First-principles data

compound & space group & system & functional & remark & result & experimental value \\
\hline
CaO$_{3}$ & Aea2 & - & evGW0 & - & calculated energy band gap 6.6 eV & - \\
ordered CuInSe$_{1.5}$S$_{0.5}$ & C2 & - & HSE06 & - & calculated E$_{g}$^dir 0.95 eV; mass per unit volume 5.41 g/cc; E$_{compound}$ − E$_{competing}$ phases 3 meV/atom & CuInSe1.5S0.5 (alloy, I-42d): band gap = 1.1 eV (film, 295 K, optical transmission) \\
Y2CrSbO7 & Imma & temperature: 300 & Boltzmann equation in the hybrid HSE06 & without scattering by spins & orientationally averaged κ$_{ph}$ at T = 300 K from the BTE with HSE06 force constants 3.16 W/(m·K); κ$_{L}$ along the lowest-κ direction at 300 K (HSE06, BTE) 2.73 W/(m·K); max/min LTC anisotropy at 300 K (DFT-HSE06 + BTE) 1.32 & - \\
BaO$_{2}$Zn & P3$_{1}$21 & - & r2SCAN+rVV10 & - & modulus of rigidity 36 GPa; Young's modulus E 97 GPa & - \\
B$_{4}$Cr$_{3}$Si & Pmmm & - & r2SCAN & - & ⟨ε$_{2}$^inter⟩ (λ = 800–2500 nm) 35.2; mean absorption cross section per unit volume of a small sphere in water at wavelengths from 700 to 1350 nm 4.4 μm² per μm³; mean absorption cross section per unit volume of a small sphere in water at wavelengths from 400 to 700 nm 12.7 μm² per μm³ & - \\
Be$_{2}$Zr & P6/mmm & - & G₀W₀@r2SCAN & - & G0W0 quasiparticle lifetime of electrons 2 eV above the Fermi level 4.2 fs; G0W0 electron inelastic scattering length at 2 eV 2.5 nm; G0W0 electron inelastic scattering length at 5 eV 1.0 nm; inelastic lifetime τ of 2 eV holes in the G0W0 approximation 1.9 fs; G0W0 hole inelastic mean free path at 2 eV 1.1 nm & - \\
BaO$_{3}$Sr$_{2}$ & P-3m1 & - & r2SCAN & - & atomic volume 18 Å³/atom & - \\
Ni$_{6}$Sc$_{12}$Si(100) & Im-3 & - & r2SCAN & - & surface formation energy 1.5 J m⁻² & - \\
pyrochlore O$_{7}$Sm$_{2}$Ti$_{2}$ & - & - & Boltzmann equation in the hybrid HSE06 & - & mean relative phonon linewidth at 300 K (BTE, HSE06) 33.10 % & - \\
CaMg$_{2}$Sb$_{2}$ & P-3m1 & - & a thermal average over PBEsol's bands (fitted to HSE06's, with spin-orbit coupling) & - & hole conductivity effective mass (HSE06 bands) 0.312 m₀ & - \\
Ca$_{5}$P$_{8}$(131) & C2/m & - & r2SCAN & - & surface formation energy 0.6 J m⁻² & - \\
H$_{3}$KSi & Pnma & - & HSE06+D3 & - & highest Γ-point phonon frequency without LO–TO splitting (HSE06) 2015 cm-1; HSE06 IR intensity ratio I$_{max}$/ΣI 37 %; IR intensity of the strongest mode (HSE06) 1606 km/mol per formula unit; total IR intensity per unit volume (HSE06) 59.48 km/mol per Å³; HSE06 frequency of the most intense IR mode 1885 cm-1 & - \\